First-principles data

Formula & Space group & System & expt. & Theory & Remark & Result \\
\hline
cadmium dolomite (CdMgC2O6) & - & - & volume 10.30 Å³/atom (diffraction) & MACE-MPA-0 (machine-learned potential) & - & volume per atom 11 Å^3/atom \\
KI & No. 225 & - & band gap 6.2 eV (B1 (NaCl-type)) & PBE & - & calculated energy gap 3.9 eV \\
BaMnSO2 & No. 123 & - & - & LDA & - & calculated energy gap 0.0 eV \\
PtNiCu2Al4 & No. 47 & - & - & MACE-MPA-0 (machine-learned potential) & doubtful: it relaxed to a cell whose proportions differ from the given one's by over 8% & bulk modulus K 146 GPa \\
CdSnO3 & R32 & +1.6% biaxial strain in the (11-20) plane & unstrained CdSnO3 (Pnma): band gap 3.0 eV (powder) & PBE & - & calculated direct gap E_g,dir 0.600 eV \\
NaFeO2 & No. 12 & (001) biaxial strain, ε = -1.5% & unstrained NaFeO2 (R-3m): saturation moment per atom 1.25 μB (in a saturating field, pulsed-field magnetization to 25 T) & LAK & - & magnetization M 0.0 μ_B/atom \\
LiIn & Pm-3m & - & - & PBE & - & average DOS within approximately ±0.2 eV of the Fermi level 0.313 states/eV per atom; avg. Fermi velocity v_F 12.22 10⁵ m/s \\
Hf3WSi2 & No. 5 & - & - & optB88-vdW & - & average DOS within approximately ±0.4 eV of the Fermi level 0.563 states/eV per atom \\
Bi2GaSbTe6 & - & atomically thin sheet, fixed Bi2InSbTe6 cell & - & MS2 & - & IP 5.1 eV \\
ScAlB2N4 & No. 6 & - & - & PBE & - & crystal density 3.175 g/cc; mean nearest-neighbour distance 1.606 Å; lattice constant a 4.798 Å; lattice parameter b 2.772 Å; unit-cell edge length c 5.886 Å; interaxial angle β in the conventional cell 92.06 ° \\
LuScO2Br2 & No. 99 & - & - & TASK & - & calculated energy gap 4.6 eV \\
NiSi2 & No. 225 & - & - & optB88-vdW & - & lowest Γ-point phonon frequency excluding acoustic modes (imaginary reported as negative) 284.2 cm⁻¹ \\
In2SbAs & P-4m2 & - & - & PBEsol & - & volume per atom 31 Å^3/atom \\
Mg3Zn5O8 & No. 156 & P3m1 ordering, 12% unlike pairs & - & SevenNet-l3i5 (machine-learned potential) & - & configurational energy relative to the ordered P3m1 structure containing 38% unlike pairs 4.067 meV atom⁻¹ \\
Ti6GaPb & No. 187 & under 8 GPa & - & PET-MAD-S 1.6 (machine-learned potential) & - & volume per atom 16 Å^3/atom \\
Ge2Bi2Te5 & No. 160 & - & - & SCAN & - & calculated direct gap E_g,dir 0.335 eV \\